Calculated properties

compound	symmetry	case	method	remark	calculated band gap [eV]	measured
zinc blende cadmium telluride(110)	-	6.9 Å thick layer	HSE06@PBE	-	2.22	bulk CdTe (F-43m): band gap 1.44 eV
TiO2-II	Pbcn	(100) surface, 6.8 Å film	PBE0	-	4.94	TiO2 (Pbcn): optical gap 3.18 eV (nanostructure, roughly, taken as an indirect gap, at an unstated temperature, by EELS and diffuse reflectance, on a nanocrystalline powder)
Si2SnGe	P4/mmm	(110) surface, 10.9 Å film	DFT-PBE	-	0.00	-
α-calcium fluoride	-	-	HSE06@PBE	-	9.54	band gap 12.0 eV (298 K)
indium aluminum arsenide In₄AlAs₅	I4̄m2, tetragonal	-	DFT-PBEsol	-	0.00	-
magnesium zinc selenide MgZnSe₂	P6₃mc, hexagonal	-	DFT-HSE06	-	2.62	-
GeSiO₄	Cmmm, orthorhombic	-	r2SCAN+D3(BJ)	-	3.85	-
In₃PAsSb(010)	Cm, monoclinic	4.4 Å thick layer	DFT-PBE	-	1.44	-
Bi₂Te₂S	R3m, rhombohedral	two-dimensional (2D) nanosheet, 1 ML	HSE06@PBE	-	1.76	bulk Bi2Te2S (R-3m): band gap 0.22 eV (polycrystal, from the Seebeck coefficient against temperature)
Ge₂SbAlSe₅	P3m1, trigonal	two-dimensional (2D) nanosheet, 1 ML	DFT (LDA)	-	0.73	-
CuSrBaO₂Br(112̄0)	R3m, rhombohedral	4.1 Å thick layer	DFT-PBE	-	1.58	-
SnTi₂GeO₈(010)	Immm, orthorhombic	9.8 Å thick layer	PBE0	-	3.39	-
Cd₃SSeTe(010)	Imm2, orthorhombic	6.6 Å thick layer	GLLB-SC	-	2.30	-
Hg₂P₃Cl(001)	C2/c, monoclinic	15.0 Å thick layer	DFT-PBEsol	-	0.00	-
InGaZnO₄ (IGZO)	R3m, rhombohedral	(112̄0) facet, 8.3 Å thick layer	DFT-PBEsol	-	1.36	bulk InGaZnO4 (R-3m): band gap 3.27 eV (powder, optical gap)
rock salt manganese(II) oxide	Fm3̄m, cubic	-	PW91	not the ground state	0.00	band gap 3.6 eV (manganosite)